First-principles data

Formula	Symmetry	Functional	Result	lab value
RbAg2Br3	Cmcm	r2SCAN+rVV10	calculated E_gap 2.39 eV	-
orthorhombic FeTmO3	-	r2SCAN+U	mean atomic volume 11.0 Å³/atom	volume 11.10 Å³/atom (diffraction)
CsCrV2O7	P2/c	DFT-HSE06	calculated minimum direct energy gap 3.40 eV; mass density 4.49 g cm⁻³; energy relative to competing phases 44 meV/atom	-
Sn2Co21B6	Fm-3m	DFT-PBEsol	magnetization M 0.66 μ_B/atom	saturation moment per atom 0.514 μB (tau (Cr23C6 type), per Co atom, extrapolated to 0 K and infinite field)